Simulation summary

| Formula | Space group | System | Method | Remark | Calculated band gap [eV] | experiment |
|---|---|---|---|---|---|---|
| hexagonal ZrMoN2 | P-6m2, #187 | - | rSCAN | - | 0.00 | - |
| tetragonal Pb2ZrHfO6 | P4/mmm, #123 | on the lattice of Pb2ZrTiO6 | DFT-HSE06 | - | 3.40 | - |
| δ-CsPbI3 | Pnma, #62 | - | PBE0@PBE | doubtful: the k-mesh, or the interpolation on it, may be too coarse | 3.86 | - |
| trigonal ordered MgS0.75Te0.25 | P3m1, #156 | - | HSE06@PBE | - | 2.06 | - |
| rhombohedral CuAlO2 | R3m, #160 | on the lattice of CuGaO2 | DFT-PBE | - | 0.00 | - |
| tetragonal GeSb2Se2Te2 | I-4m2, #119 | - | MS2 | - | 0.00 | - |
| LiNbO3 | R3 | R3 order with 43% unlike pairs | HSE06@PBE | - | 4.37 | LiNbO3 (trigonal, R3c): band gap = 4.2 eV (single crystal) |
| VS2 | - | two-dimensional (2D) nanosheet, -3% uniaxial strain in its plane, at right angles to a shortest lattice vector | DFT (LDA) | - | 0.00 | - |
| MgSn2ZnO4 | P4/nmm | - | HSEsol | - | 2.13 | - |
| cubic CdZnIn4O8 | F-43m, #216 | - | PW91 | - | 1.18 | - |
| cubic TaRh3 | Pm-3m, #221 | on the lattice of TaCo3 | DFT-PBEsol | - | 0.00 | - |
| monoclinic YSc6InN8 | C2/m, #12 | +2.4% uniaxial strain along [001] | HSEsol | - | 1.35 | - |
| cubic Sb2Hf2O7 | Fd-3m, #227 | - | HSE06@PBE | - | 3.29 | - |
| Sb3AsSe3 | R3m | +1.2% uniaxial strain along [1-100] | PBE+D3(BJ) | - | 0.80 | - |
| calcite-type InBO3 | R-3c | - | r2SCAN+rVV10 | - | 3.63 | band gap = 5.3 eV (calcite type, powder) |
| trigonal SrAs2O6 | P-31m, #162 | - | HSE06@PBE | - | 4.96 | - |
| GaAl2N3 | Cm | Cm order with 44% unlike pairs | HSE06@PBE | - | 4.66 | GaAl2N3 (alloy, P63mc): band gap = 4.87 eV (film, optical transmittance and reflectance) |
| Mo4S5Se3 | P3m1 | -1.2% biaxial strain in the (0001) plane | GFN1-xTB (tight binding) | doubtful: it relaxed to a cell whose proportions differ from the given one's by over 8% | 0.47 | - |
| SrHfBr2 | P-3m1 | - | DFT-PBE | - | 0.00 | - |
| rhombohedral Hf2Zr2NbN5 | R3m, #160 | -4.5% biaxial strain in the (0001) plane | rev-vdW-DF2 | - | 0.00 | - |
| HfZrTiS6 | - | two-dimensional (2D) nanosheet | HSE03 | - | 1.46 | - |
| tetragonal Na2Au2TeSe | P4mm, #99 | - | DFT-PBEsol | - | 0.00 | - |
| trigonal ordered In0.625Ga0.375Se | P3m1, #156 | - | HSE06@PBE | - | 1.02 | - |
| BiSbS3 | - | sheet, -1.5% uniaxial strain in its plane, at right angles to a shortest lattice vector | DFT (LDA) | - | 0.78 | - |